{"formula": "delafossite CuAlO2", "sg": "R-3m", "case": "Li substituting for Cu, 1 in 7", "xc": "r2SCAN", "lattice constant a [Å]": 2.848, "lattice constant c [Å]": 16.91, "mean distance from the doped site to its 2 nearest neighbours [Å]": 1.852, "change in volume per atom [%]": -0.023}
{"formula": "WHfCN", "sg": "P3m1", "xc": "r2SCAN", "theoretical band gap [eV]": 0.00}
{"formula": "L12 SnPd3", "sg": "Pm-3m", "xc": "RPBE", "volume [Å³ per atom]": 16.9, "observed": "volume 15.61 Å³/atom (diffraction)"}
{"formula": "AlGaNP", "sg": "Pmm2", "case": "neutral V_Al, 32-atom cell, from the pure elements", "xc": "PBEsol", "formation energy [eV]": 3.63}
{"formula": "TiCoNiSi6", "sg": "P3m1", "case": "neutral Co-on-Ni antisite, 36-atom cell, from the pure elements", "xc": "SevenNet-l3i5 (machine-learned potential)", "formation energy [eV]": -0.15}
{"formula": "(010) GaIn2AsSb2 surface", "sg": "Imm2", "case": "13.3 Å film", "xc": "r2SCAN", "theoretical smallest direct gap [eV]": 0.251}
{"formula": "Sb4SSe2Te3", "case": "As_Se (6-fold site) in a sheet, 1 in 4", "xc": "HSE06", "remark": "doubtful", "work function [eV]": 5.17}
{"formula": "(110) zincblende BN surface", "case": "5.1 Å film", "xc": "r2SCAN", "ionization energy [eV]": 6.75}
{"formula": "(0001) hexagonal Li3Sb surface", "sg": "P63/mmc", "case": "16.7 Å film", "xc": "PBE", "ionization energy [eV]": 3.11, "observed": "Li3Sb (α, Na3As type, P63/mmc): ionisation energy 3.9 eV (photoemissive threshold)"}
{"formula": "Sn3SiS4Se4", "case": "two-dimensional crystal", "xc": "LDA", "remark": "doubtful", "electron affinity [eV]": 5.75}
{"formula": "SnSiS2Se2", "sg": "C2", "xc": "PBEsol", "lattice constant a [Å]": 8.158, "lattice constant b [Å]": 9.449, "lattice constant c [Å]": 5.693, "β of the conventional cell [°]": 133.8}
{"formula": "SnGeSeTe", "sg": "Pm", "xc": "r2SCAN+rVV10", "volume [Å³ per atom]": 28.0}
{"formula": "ZnTe", "case": "(10-10) film, about 11 Å thick", "xc": "PBE+D3", "theoretical band gap [eV]": 1.91}
{"formula": "Pt3Pd3CoMn", "sg": "P-4m2", "case": "Cu_Pd (next to 4 Co, 4 Pd and 4 Pt), 16.7% Cu", "xc": "PBEsol", "lattice constant a [Å]": 3.835, "lattice constant c [Å]": 7.591, "mean distance from the doped site to its 12 nearest neighbours [Å]": 2.666, "change in volume per atom [%]": -1.262}
{"formula": "(010) NiPtZr2 surface", "sg": "Amm2", "case": "6.7 Å film", "xc": "vdW-DF-cx", "work function [eV]": 3.15}
{"formula": "SnMo6S8", "sg": "R-3", "case": "Se_S (3-fold site), 6.25% Se", "xc": "GFN1-xTB (tight binding)", "density of states within about 0.4 eV of the Fermi level [states/eV per atom]": 0.602}
{"formula": "(010) monoclinic NaOH surface", "sg": "P21/m", "case": "10.1 Å film", "xc": "HSE06@PBE", "theoretical band gap [eV]": 4.33}
{"formula": "NbTaK2O6", "sg": "P4/mmm", "case": "neutral V_O (next to 2 Ta), 40-atom cell, from the pure elements", "xc": "MACE-MPA-0 (machine-learned potential)", "formation energy [eV]": 4.98}
{"formula": "NiFeB2", "sg": "Amm2", "xc": "RPBE", "density of states within about 0.2 eV of the Fermi level [states/eV per atom]": 0.379, "mean Fermi velocity [10⁵ m/s]": 3.538, "spin polarisation near the Fermi level [%]": 12.60, "largest spin moment on one atom [μB]": 1.197}
{"formula": "LaSb2As3", "sg": "P-6m2", "xc": "r2SCAN", "density of states within about 0.4 eV of the Fermi level [states/eV per atom]": 0.344}
{"formula": "SiGeN2O", "sg": "P21", "xc": "SevenNet-0+D3(BJ) (machine-learned potential)", "formation energy [eV per atom]": -1.20}
{"formula": "γ-GaSe", "xc": "r2SCAN+D3(BJ)", "remark": "doubtful: it includes the strain energy of another functional's geometry", "formation energy [eV per atom]": -0.68, "observed": "GaSe (phase not stated): formation enthalpy -146.4 kJ/mol (298 K)"}
{"formula": "tetradymite-type Sb2SeTe2", "xc": "PET-OMat-S+D3(BJ) (machine-learned potential)", "formation energy [eV per atom]": -0.20}
{"formula": "TaVO5", "sg": "P21/m", "case": "(010) surface, 9.3 Å film", "xc": "PBEsol", "surface energy [J/m²]": 0.71}